* tetragonal Sc2Ni2GeTe [I-42d]: r2SCAN compression modulus 112 GPa
* (1 1 1) tetragonal ScSbTe surface [P4/nmm]: r²SCAN+rVV10 WF 4.44 eV
* RuO(OH) [P21/c]: r2SCAN formation energy from the elements -1.03 eV/atom
* cubic Ca3Zn3Sb4 (calcium zinc antimonide) [I-43d]: r2SCAN computed VBM–CBM gap 0.71 eV
* cubic BAs: QSGW computed VBM–CBM gap 2.23 eV [experiment: band gap = 1.82 eV (cubic (zinc blende), single crystal, 300 K, UV-visible absorption)]
* zinc blende AlP: r2SCAN TDDFT absorption depth at 30.4 nm 256.4 nm, TDDFT absorption depth at 58.4 nm 70.4 nm, reflectance at a wavelength of 30.4 nm from time-dependent density functional theory 0.16 %, reflectance at a wavelength of 58.4 nm from time-dependent density functional theory 5.2 %
* monoclinic HfZr2N4 (hafnium zirconium nitride) [C2/m], (2 0 3) facet: r2SCAN specific surface energy 1.61 J/m2
* orthorhombic VP2O7 [Fdd2]: r²SCAN+U (remark: the crystal is unstable) −ΔE_rxn with H2O(s) 0.31 eV per molecule
* tetragonal Li5MgNbP4 (lithium magnesium niobium phosphide) [P-42m]: HSE06 computed VBM–CBM gap 1.50 eV
* (10-12) hexagonal intermetallic Ta2CuZn3 surface [P63/mmc]: r2SCAN specific surface energy 2.28 J/m2
* hexagonal Tc6IrSi (technetium iridium silicide) [P-6m2]: r2SCAN compression modulus 320 GPa
* orthorhombic SO2 [Aea2]: r²SCAN+rVV10 compression modulus 12 GPa
* trigonal Na6NiSi2 (sodium nickel silicide) [P-3m1]: r2SCAN formation energy from the elements -0.09 eV/atom
* orthorhombic BaWC2 (barium tungsten carbide) [Pnma]: r2SCAN compression modulus 83 GPa
* trigonal Th2CH2 [P-3m1], spin-orbit: if heavy: the Boltzmann equation for a metal (on r²SCAN's electron-phonon coupling, with PBEsol's spin-orbit correction) electron-phonon resistivity ρe-ph at T = 300 K 19.18 μΩ·cm, electrical resistivity due to phonon scattering at 300 K in the direction of highest conductivity (r²SCAN plus any spin-orbit coupling correction) 16.68 μΩ·cm, ratio of worst-direction to best-direction resistivity in r2SCAN, after any SOC correction 1.24, r2SCAN electron mean free path at 300 K, including any spin-orbit correction 12.8 nm, Drude relaxation time at 300 K (r2SCAN, with any spin-orbit correction) 20.0 fs, r2SCAN square-wire resistivity ρ (w = 8 nm, T = 300 K, any SOC correction included) 43.6 μΩ·cm
* Na4Zn3V3O12Cl [P-43n]: r2SCAN average volume per atom 17.1 Å³/atom
* orthorhombic ThTe5 (thorium telluride) [Cmcm]: r²SCAN+D4 calculated density 6.16 g/cm^3, signed distance to the hull of all other phases (positive above) 70 meV per atom, D(EF) 0.03 per eV per atom
* monoclinic SiP [C2/m]: GW (G₀W₀@r²SCAN) computed VBM–CBM gap 1.04 eV [experiment: SiP (Cmc21): band gap = 1.71 eV]
* hexagonal KNbS2 (potassium niobium sulfide) [P63/mmc]: r2SCAN formation energy from the elements -1.40 eV/atom
* cubic LiSc4Ru3Rh3Sb4 [P-43m]: r²SCAN+rVV10 computed VBM–CBM gap 0.00 eV
* cubic Bi2Pd3Se6 (bismuth palladium selenide) [I-43m]: HSE06 magnetization M 0.00 μ_B/atom
* Hf2O(SO4)3 [R-3c]: HSE06 computed minimum vertical gap between the valence and conduction bands 6.87 eV, computed band gap with SOC 6.84 eV
* LaBeB3O7 [Pc]: r²SCAN+rVV10 calculated density 4.81 g/cm^3, cohesive energy Ec 6.98 eV/atom
* monoclinic CsGe2I5 [C2/m]: r²SCAN+rVV10 calculated density 4.72 g/cm^3, signed distance to the hull of all other phases (positive above) 30 meV per atom, cohesive energy Ec 2.67 eV/atom
* monoclinic Mg4Sn3GeN8 [Pm]: r²SCAN+rVV10 average volume per atom 13.2 Å³/atom
* rhombohedral TaBS [R3m]: r²SCAN+D4 formation energy from the elements -0.17 eV/atom
* rhombohedral MgP2N4 [R-3]: a learned potential, quasi-harmonic to first order, on a structure that the potential relaxed and DFT didn't orientationally averaged coefficient of linear thermal expansion α at 300 K from a machine-learned interatomic potential 1.5 10⁻⁶/K, mean αL (ML potential, 300–1000 K) 3.1 10⁻⁶/K, Grüneisen γ (300 K, ML potential) 0.43, MLIP-predicted isochoric thermal pressure coefficient at 300 K 0.93 MPa/K, MLIP-predicted coefficient of thermal expansion αa at 300 K 0.9 10⁻⁶/K, linear thermal expansion coefficient along the b axis at 300 K from a machine-learned potential 0.9 10⁻⁶/K
* rhombohedral HgNiO2 (mercury nickel oxide) [R-3m], temperature: 300: r²SCAN+U Γ_4ph/Γ_total of heat-carrying phonons at 300 K (r2SCAN+U, BTE) 9.2 %, phonon mean free path at 50% cumulative lattice thermal conductivity at 300 K (BTE, r2SCAN+U) 60.1 nm
* trigonal ScTe2 (scandium telluride) [P-3m1]: r²SCAN+D4 magnetization M 0.00 μ_B/atom
* GaO(OH) [R3m]: r2SCAN low-frequency dielectric constant 8.6
* ganomalite-type Ca2Pb3Si3O11: r²SCAN+rVV10 calculated density 5.66 g/cm^3, signed distance to the hull of all other phases (positive above) -13 meV per atom, cohesive energy Ec 5.81 eV/atom
* orthorhombic GePS [Pnma], temperature: 300: HSE06 κph at 300 K along the most thermally conductive direction, from the BTE at the HSE06 level 29.42 W/(m·K), direction-averaged LTC in the isotopically pure limit at 300 K (phonon BTE at the HSE06 level) 14.05 W/(m·K), τ_4ph⁻¹/τ_tot⁻¹ for heat-carrying phonons at T = 300 K (HSE06, Boltzmann equation) 10.2 %, phonon mean free path at 50% cumulative lattice thermal conductivity at 300 K (BTE, HSE06) 51.8 nm, κph(300 K) along a from HSE06 Boltzmann transport calculations 5.76 W/(m·K), b-axis lattice thermal conductivity at 300 K (HSE06, phonon BTE) 29.42 W/(m·K)